We ran PBE on YRe2SiC (Cmcm, no. 63) and found that its density of states within about 0.4 eV of the Fermi level is 0.490 states/eV per atom.
When a neutral Ga vacancy in GaBBi2 (P3m1) (36-atom cell) is calculated with PBE+D3(BJ), the density of states within about 0.4 eV of the Fermi level is 0.215 states/eV per atom.
When Hf3ZrN4 (Cm) is calculated with PBE, the density of states within about 0.4 eV of the Fermi level is 0.256 states/eV per atom.
When Hf2Ti5IrSi8 (Pm) is calculated with PBEsol, the density of states within about 0.4 eV of the Fermi level is 0.478 states/eV per atom.
We ran PBE on Se substituting for As in Ca2Y2CAs2 (P-6m2) (25% Se) (remark: doubtful) and found that its density of states within about 0.4 eV of the Fermi level is 0.338 states/eV per atom.
When TiNb2Al9 (C2/m, no. 12) is calculated with AM05, the density of states within about 0.4 eV of the Fermi level is 0.270 states/eV per atom.
When P substituting for C (P_C) (site 1 of 2) in CSi3 (P3m1, no. 156) (1 out of 8) is calculated with PBE, the density of states within about 0.4 eV of the Fermi level is 0.172 states/eV per atom.
We ran PBEsol on a neutral native C interstitial (C_i) in zeta-Fe2N-type W2C (24-atom supercell) and found that its density of states within about 0.4 eV of the Fermi level is 0.489 states/eV per atom.
We ran r2SCAN+SOC on Al substituting for Si (Al_Si) (next to 3 Co, 1 Ni and 1 Si) in HfCoNiSi2 (C2/m, no. 12) (1 out of 12) and found that its density of states within about 0.4 eV of the Fermi level is 0.589 states/eV per atom.
When S substituting for N in MoN (P63/mmc) (1 in 16) is calculated with PBE, the density of states within about 0.4 eV of the Fermi level is 0.434 states/eV per atom.
We ran r2SCAN on Fe substituting for Ni (Fe_Ni) (next to 1 Ge, 6 Ni and 6 Si) in Ni4GeSi3 (R3, no. 146) (Fe doping level: 6.25%) and found that its density of states within about 0.4 eV of the Fermi level is 0.350 states/eV per atom.
Experiment gives MnB2 (P6/mmm) an ordered moment of 2.6 μB (powder, for Mn, neutron diffraction). When AlB2-type MnB2 (P6/mmm) is calculated with PBEsol, the density of states within about 0.4 eV of the Fermi level is 0.250 states/eV per atom and the largest spin moment on one atom is 2.354 μB.
When Zn substituting for Rh (Zn_Rh) (site 1 of 3) in Ru2Rh3Co3 (P3m1, no. 156) (Zn doping level: 16.7%) is calculated with LDA (VWN), the density of states within about 0.4 eV of the Fermi level is 1.233 states/eV per atom, the spin polarisation near the Fermi level is -14.85 %, the net spin moment of the cell is 9.924 μB and the largest spin moment on one atom is 1.720 μB.
When Zr2CN (R-3m, no. 166) is calculated with r2SCAN, the density of states within about 0.4 eV of the Fermi level is 0.234 states/eV per atom.
We ran r2SCAN+SOC on B substituting for C in TiTaCN (R3m) (1 in 7) and found that its density of states within about 0.4 eV of the Fermi level is 0.313 states/eV per atom.
When a neutral Zn monovacancy (V_Zn) in Mg2Cu3Zn (R-3m, no. 166) (24-atom supercell) is calculated with PBE+D3(BJ) (remark: doubtful: the average over energy may be far from the value at the Fermi level itself, and can even change the other way), the density of states within about 0.4 eV of the Fermi level is 0.375 states/eV per atom.
When As substituting for S (As_S) (site 1 of 7) in NbW3S7Se (P3m1, no. 156) (1 out of 21) is calculated with GFN1-xTB (tight binding) (remark: doubtful: the average over energy may be far from the value at the Fermi level itself, and can even change the other way), the density of states within about 0.4 eV of the Fermi level is 0.379 states/eV per atom.
When the (11-20) facet of NiAs-type CrTe (film thickness 8.1 Å) is calculated with LDA, the density of states within about 0.4 eV of the Fermi level is 0.779 states/eV per atom, the spin polarisation near the Fermi level is 28.28 % and the largest spin moment on one atom is 3.430 μB.
We ran LAK on Nb substituting for Mo (Nb_Mo) (15-fold site) in Mo5Si3 (P63/mcm, no. 193) (1 out of 20) and found that its density of states within about 0.4 eV of the Fermi level is 0.757 states/eV per atom.
When Cr substituting for W (Cr_W) in WMo2 (P-3m1, no. 164) (Cr doping level: 25%) is calculated with LAK, the density of states within about 0.4 eV of the Fermi level is 0.562 states/eV per atom.
When a neutral Fe vacancy in Zr2Fe (I4/mcm) (24-atom cell) is calculated with LDA, the density of states within about 0.4 eV of the Fermi level is 1.182 states/eV per atom.
We ran AM05 on MgYAg (P31m, no. 157) and found that its density of states within about 0.4 eV of the Fermi level is 0.862 states/eV per atom.
When Sb substituting for Nb (Sb_Nb) in TaNbS3Se (P3m1, no. 156) (1 out of 4) is calculated with PBE, the density of states within about 0.4 eV of the Fermi level is 0.523 states/eV per atom.
When beta-tin Si (I41/amd, no. 141) is calculated with PBEsol, the density of states within about 0.4 eV of the Fermi level is 0.358 states/eV per atom.
We ran GFN1-xTB (tight binding) on B substituting for C (B_C) (site 2 of 3) in Si5C3Ge2 (Cm, no. 8) (B doping level: 11.1%) and found that its density of states within about 0.4 eV of the Fermi level is 0.088 states/eV per atom.
When TaNbP2 (Cm, no. 8) is calculated with PBEsol, the density of states within about 0.4 eV of the Fermi level is 0.211 states/eV per atom.
When Ba2TiTaO6 (P4/mmm, no. 123) is calculated with PBE (remark: doubtful: the average over energy may be far from the value at the Fermi level itself, and can even change the other way), the density of states within about 0.4 eV of the Fermi level is 0.218 states/eV per atom.
We ran PBEsol on TaNb2B2 (P4/mbm) and found that its density of states within about 0.4 eV of the Fermi level is 0.299 states/eV per atom.
When Ti2AlGaO6 (R3, no. 146) is calculated with SCAN, the density of states within about 0.4 eV of the Fermi level is 0.474 states/eV per atom, the spin polarisation near the Fermi level is 99.82 % and the largest spin moment on one atom is 0.910 μB.
When TiHfCN (Pm, no. 6) is calculated with PBEsol, the density of states within about 0.4 eV of the Fermi level is 0.294 states/eV per atom.
We ran PBEsol on a neutral Rh monovacancy (V_Rh) in Cu3Au-type HfRh3 (32-atom supercell) and found that its density of states within about 0.4 eV of the Fermi level is 0.966 states/eV per atom.
When NbW3Se8 (Pmm2, no. 25) is calculated with GFN1-xTB (tight binding), the density of states within about 0.4 eV of the Fermi level is 0.359 states/eV per atom.